{"compound": "HfRhNiZn", "space_group": "I-4m2", "method": "r²SCAN", "volume per atom [Å³ per atom]": 14.4}
{"compound": "BaIr8P4", "space_group": "I4/m", "method": "r²SCAN", "volume per atom [Å³ per atom]": 16.4}
{"compound": "Mg3Hf2", "space_group": "R-3m, No. 166", "method": "r²SCAN", "volume per atom [Å³ per atom]": 22.7}
{"compound": "GeTe3", "space_group": "P4/mmm, No. 123", "method": "PET-MAD-S 1.6 (machine-learned potential)", "volume per atom [Å³ per atom]": 29.9}
{"compound": "PtSSe", "space_group": "P-3m1, No. 164", "method": "r2SCAN+D3(BJ)", "volume per atom [Å³ per atom]": 19.9}
{"compound": "inverse Heusler Mn2CoSi", "space_group": "F-43m, No. 216", "method": "PBEsol", "volume per atom [Å³ per atom]": 10.7}
{"compound": "Zr2Co2Sn", "space_group": "P4/mbm, No. 127", "method": "PBEsol", "volume per atom [Å³ per atom]": 16.4}
{"compound": "CaZnO2", "space_group": "P3121", "method": "PBEsol", "volume per atom [Å³ per atom]": 13.6}
{"compound": "SrCuZnGe2", "space_group": "P4/nmm, No. 129", "method": "PBEsol", "volume per atom [Å³ per atom]": 18.9}
{"compound": "Sr3Ca3Sn10", "space_group": "C2", "method": "SevenNet-0 (machine-learned potential)", "volume per atom [Å³ per atom]": 30.5}
{"compound": "Pd2Pt7AuAg", "space_group": "Cm, No. 8", "method": "r²SCAN", "volume per atom [Å³ per atom]": 15.6}
{"compound": "Zr2Zn3Al2Sn", "space_group": "F222, No. 22", "method": "SevenNet-l3i5 (machine-learned potential)", "volume per atom [Å³ per atom]": 17.7}
{"compound": "CuAg3Ge2S6", "space_group": "P1, No. 1", "method": "PBEsol", "volume per atom [Å³ per atom]": 20.6}
{"compound": "strontium selenite (SrSeO3)", "space_group": "P21/m, No. 11", "method": "MACE-MPA-0 (machine-learned potential)", "volume per atom [Å³ per atom]": 16.2, "measured": "volume = 15.29 Å³/atom (295 K, diffraction)"}
{"compound": "BaCa2PSb", "space_group": "P4mm, No. 99", "method": "LAK", "volume per atom [Å³ per atom]": 39.1}
{"compound": "ZrNi2Si6", "space_group": "Immm, No. 71", "method": "r²SCAN", "volume per atom [Å³ per atom]": 14.8}